Computed values

[DFT (PBE)] α-HoSF: cell volume per atom = 16.1 Å3/atom; vs measured: volume = 16.11 Å³/atom (diffraction)
[r2SCAN meta-GGA] cubic K2Sn2O3: cell volume per atom = 20.9 Å3/atom; vs measured: K2Sn2O3 (R-3m): volume = 21.28 Å³/atom (diffraction)
[r2SCAN meta-GGA] CsFeO(SO4) (P21, #4): cell volume per atom = 19.0 Å3/atom
[r2SCAN meta-GGA] NaF(BF4) (P-1, #2): cell volume per atom = 14.6 Å3/atom